{"formula": "LaInS2 (lanthanum indium sulfide)", "sg": "R-3m, rhombohedral", "case": "biaxial ε_∥ = -1.5%, (0001) plane", "xc": "r²SCAN", "volume [Å³ per atom]": 28.5}
{"formula": "AgAl2S4 (silver aluminum sulfide)", "sg": "P-42m, tetragonal", "case": "biaxial ε_∥ = +0.5%, (001) plane", "xc": "PBEsol", "volume [Å³ per atom]": 21.4}
{"formula": "Ca2Al2Se3Te2", "sg": "P-3m1", "xc": "HSE06+D3", "volume [Å³ per atom]": 29.1}
{"formula": "CoNi2Pd", "sg": "P4/mmm", "case": "+2% biaxial strain in the (001) plane", "xc": "PBEsol", "volume [Å³ per atom]": 11.7}
{"formula": "Ba-La-Ir compound BaLa2Ir", "sg": "R-3m, rhombohedral", "case": "biaxial ε_∥ = -1%, (0001) plane", "xc": "r²SCAN", "volume [Å³ per atom]": 40.8}
{"formula": "InSb3STe5", "sg": "Cm", "xc": "BEEF-vdW", "volume [Å³ per atom]": 33.5}
{"formula": "PbHg4S5 (lead mercury sulfide)", "sg": "I4/mmm, tetragonal", "case": "under 1 GPa", "xc": "PET-OMat-S (machine-learned potential)", "volume [Å³ per atom]": 22.5}
{"formula": "Ba2YZrO6 (barium yttrium zirconium oxide)", "sg": "C2/m, monoclinic", "case": "under 20 GPa", "xc": "r²SCAN", "volume [Å³ per atom]": 14.0}
{"formula": "Ti3SnO8 (titanium tin oxide)", "sg": "P2, monoclinic", "case": "uniaxial strain ε = +1.5% along [100]", "xc": "GFN1-xTB (tight binding)", "volume [Å³ per atom]": 9.1}
{"formula": "Ag2Al", "sg": "Cmmm", "case": "+0.5% uniaxial strain along [010]", "xc": "r²SCAN", "volume [Å³ per atom]": 16.5}
{"formula": "W2Si3C5", "sg": "Imm2, orthorhombic", "case": "uniaxial strain ε = +3% along [010]", "xc": "PBEsol", "remark": "doubtful: the cells may differ in a second way, such as a distortion that only some of them made, so their differences needn't come from the stated change", "volume [Å³ per atom]": 11.4}
{"formula": "SrPbO3 (strontium lead oxide)", "sg": "I4/mcm, tetragonal", "xc": "r²SCAN", "volume [Å³ per atom]": 14.8, "measured": "SrPbO3 (Pnma): volume 14.54 Å³/atom (diffraction)"}